First-principles data

## Ba2ZnSi [R3m]
DFT (PBEsol) results
elastic constant C13: 4.75 GPa
elastic constant C33: 33.15 GPa
elastic constant C44: 2.76 GPa
Drude plasma energy (mean over directions): 2.303 eV
Drude plasma energy (in the basal plane): 2.370 eV
Drude plasma energy (along c): 2.163 eV

## Pd₂PtSn [P4/mmm]
DFT (PBEsol) results
elastic constant C13: 154.5 GPa
elastic constant C33: 267.9 GPa
elastic constant C44: 87.82 GPa
Poisson's ratio (Hill average): 0.337
longitudinal speed of sound in a polycrystal: 4.588 km/s
transverse speed of sound in a polycrystal: 2.272 km/s

## BaAg₂Al [R3̄m]
hybrid DFT (HSE06) results
elastic constant C13: 17.23 GPa
elastic constant C33: 63.12 GPa
elastic constant C44: 9.96 GPa
Poisson's ratio (Hill average): 0.304
longitudinal speed of sound in a polycrystal: 3.364 km/s
transverse speed of sound in a polycrystal: 1.786 km/s

## Au3Zn [P-6m2]
optB88-vdW results
elastic constant C13: 124.8 GPa
elastic constant C33: 228.5 GPa
elastic constant C44: 42.02 GPa
Poisson's ratio (Hill average): 0.397
longitudinal speed of sound in a polycrystal: 3.535 km/s
transverse speed of sound in a polycrystal: 1.462 km/s

## Ba2MgCu [R3m]
DFT (PBEsol) results
elastic constant C13: 7.35 GPa
elastic constant C33: 15.99 GPa
elastic constant C44: 5.69 GPa
Poisson's ratio (Hill average): 0.362
longitudinal speed of sound in a polycrystal: 2.225 km/s
transverse speed of sound in a polycrystal: 1.035 km/s

## TiCu₂Ag [P4mm]
DFT (PBEsol) results
elastic constant C13: 135.2 GPa
elastic constant C33: 166.3 GPa
elastic constant C44: 84.78 GPa
Drude plasma energy (mean over directions): 5.185 eV
Drude plasma energy (in the basal plane): 5.491 eV
Drude plasma energy (along c): 4.512 eV

## NaLiSn2Br6 [R3]
DFT (PBEsol) results
elastic constant C13: 14.12 GPa
elastic constant C33: 24.01 GPa
elastic constant C44: 7.42 GPa
Poisson's ratio (Hill average): 0.370
longitudinal speed of sound in a polycrystal: 2.448 km/s
transverse speed of sound in a polycrystal: 1.112 km/s

## InBN₂ [P4̄m2]
DFT (PBEsol) results
elastic constant C13: 154.6 GPa
elastic constant C33: 428.4 GPa
elastic constant C44: 119.0 GPa
Poisson's ratio (Hill average): 0.278
longitudinal speed of sound in a polycrystal: 7.600 km/s
transverse speed of sound in a polycrystal: 4.212 km/s

## SrMgMnPt₂ [I4̄m2]
hybrid DFT (HSE06) results
remark: not the ground state
elastic constant C13: 65.96 GPa
elastic constant C33: 130.9 GPa
elastic constant C44: 33.54 GPa
largest spin moment on one atom: 4.465 μB
Poisson's ratio (Hill average): 0.323
longitudinal speed of sound in a polycrystal: 3.711 km/s

## CaYSeS [R3m]
hybrid DFT (HSE06) results
elastic constant C13: 48.42 GPa
elastic constant C33: 117.2 GPa
elastic constant C44: 60.17 GPa
Poisson's ratio (Hill average): 0.231
longitudinal speed of sound in a polycrystal: 5.586 km/s
transverse speed of sound in a polycrystal: 3.306 km/s

## PdAuAgIn [I4̄m2]
DFT (PBEsol) results
elastic constant C13: 135.0 GPa
elastic constant C33: 164.7 GPa
elastic constant C44: 52.46 GPa
Poisson's ratio (Hill average): 0.398
longitudinal speed of sound in a polycrystal: 3.776 km/s
transverse speed of sound in a polycrystal: 1.553 km/s

## LiCuH [P4/mmm]
DFT (PBEsol) results
elastic constant C13: 39.04 GPa
elastic constant C33: 75.93 GPa
elastic constant C44: 39.08 GPa
Drude plasma energy (mean over directions): 6.917 eV
Drude plasma energy (in the basal plane): 7.367 eV
Drude plasma energy (along c): 5.917 eV

## LuCoF₆ [R3̄]
DFT (PBEsol) results
elastic constant C13: 8.01 GPa
elastic constant C33: 57.94 GPa
elastic constant C44: 27.23 GPa
largest spin moment on one atom: 3.102 μB
Poisson's ratio (Hill average): -0.112
longitudinal speed of sound in a polycrystal: 2.870 km/s

## NbTi₃ [I4/mmm]
DFT (r2SCAN) results
elastic constant C13: 126.0 GPa
elastic constant C33: 153.1 GPa
elastic constant C44: 57.33 GPa
Poisson's ratio (Hill average): 0.403

## AgCu₂AlO₄ [I4̄2m]
DFT (PBEsol) results
elastic constant C13: 116.3 GPa
elastic constant C33: 104.9 GPa
elastic constant C44: 18.74 GPa
largest spin moment on one atom: 0.590 μB
Poisson's ratio (Hill average): 0.401
longitudinal speed of sound in a polycrystal: 5.195 km/s

## Sr₃Lu₄O₉ [R32]
DFT (PBEsol) results
elastic constant C13: 62.42 GPa
elastic constant C33: 237.3 GPa
elastic constant C44: 42.71 GPa
Poisson's ratio (Hill average): 0.305
longitudinal speed of sound in a polycrystal: 5.113 km/s
transverse speed of sound in a polycrystal: 2.710 km/s

## Au₃TaSSe₃ [R3m]
DFT (PBEsol) results
elastic constant C13: 27.25 GPa
elastic constant C33: 58.64 GPa
elastic constant C44: 22.73 GPa
Poisson's ratio (Hill average): 0.283
longitudinal speed of sound in a polycrystal: 2.757 km/s
transverse speed of sound in a polycrystal: 1.516 km/s

## NbRhAl₂ [P4/mmm]
DFT (r2SCAN) results
elastic constant C13: 134.0 GPa
elastic constant C33: 237.0 GPa
elastic constant C44: 129.2 GPa
Poisson's ratio (Hill average): 0.277
longitudinal speed of sound in a polycrystal: 6.580 km/s
transverse speed of sound in a polycrystal: 3.652 km/s

## ordered In₂CS₀.₅Se₀.₅ [I4̄]
DFT (PBEsol) results
elastic constant C13: 67.94 GPa
elastic constant C33: 108.5 GPa
elastic constant C44: 51.48 GPa
Poisson's ratio (Hill average): 0.309
longitudinal speed of sound in a polycrystal: 4.728 km/s
transverse speed of sound in a polycrystal: 2.487 km/s

## MoPdZn2 [P4/mmm]
DFT (PBEsol) results
elastic constant C13: 153.1 GPa
elastic constant C33: 219.0 GPa
elastic constant C44: 100.9 GPa
Drude plasma energy (mean over directions): 6.071 eV
Drude plasma energy (in the basal plane): 6.259 eV
Drude plasma energy (along c): 5.677 eV

## SnB₂O₃F₂ [P31m]
rVV10 results
elastic constant C13: 21.16 GPa
elastic constant C33: 76.45 GPa
elastic constant C44: 30.44 GPa
Poisson's ratio (Hill average): 0.212

## hexagonal close-packed Rh
DFT (r2SCAN) results
elastic constant C13: 195.5 GPa
elastic constant C33: 475.3 GPa
elastic constant C44: 75.96 GPa
Poisson's ratio (Hill average): 0.328
longitudinal speed of sound in a polycrystal: 5.869 km/s
transverse speed of sound in a polycrystal: 2.968 km/s
observed: Rh (Fm-3m): Poisson's ratio = 0.26 (polycrystal, 295 K), transverse speed of sound = 3465 m/s, or 3.465 km/s (polycrystal, 293 K); Rh (fcc, Fm-3m): longitudinal speed of sound = 6190 m/s (293 K)

## Be2Zn3S4Te [R3m]
DFT (PBEsol) results
elastic constant C13: 41.00 GPa
elastic constant C33: 155.6 GPa
elastic constant C44: 33.75 GPa
Poisson's ratio (Hill average): 0.281
longitudinal speed of sound in a polycrystal: 5.564 km/s
transverse speed of sound in a polycrystal: 3.072 km/s

## YScCd [I4mm]
hybrid DFT (HSE06) results
elastic constant C13: 45.95 GPa
elastic constant C33: 81.90 GPa
elastic constant C44: 52.88 GPa
Poisson's ratio (Hill average): 0.235
longitudinal speed of sound in a polycrystal: 4.496 km/s
transverse speed of sound in a polycrystal: 2.646 km/s